First-principles data

NaY2FeO6 (space group R-3) by DFT (LDA) => volume 11 Å³/atom
diamond (carbon), under biaxial strain of +1% in the (001) plane by PBEsol+D3(BJ) => volume 6 Å³/atom [measured: unstrained C (Fd-3m): volume 5.67 Å³/atom (303 K, diffraction)]
10H-carborundum (space group P3m1), at p = 15 GPa by DFT-PBE => volume 10 Å³/atom [measured: SiC (P3m1) at ambient pressure: volume 10.34 Å³/atom (diffraction)]
LiNbO3-type ZnTiO3 (space group R3c) by rigid-ion Morse (force field) => volume 10 Å³/atom
ZrGeTe₄ (space group Cmc2₁) by PBE+D3(BJ) => volume 28 Å³/atom [measured: volume 29.04 Å³/atom (150 K, diffraction)]
ScSbO₄ (space group I4̄) by SevenNet-l3i5 (machine-learned potential) => volume 27 Å³/atom
BiSbTe3 (space group Cm) by PET-OMAD-S+D3(BJ) (machine-learned potential) => volume 31 Å³/atom
Ru₂CoNi (space group P4/mmm) by DFT (LDA) (remark: doubtful) => volume 12 Å³/atom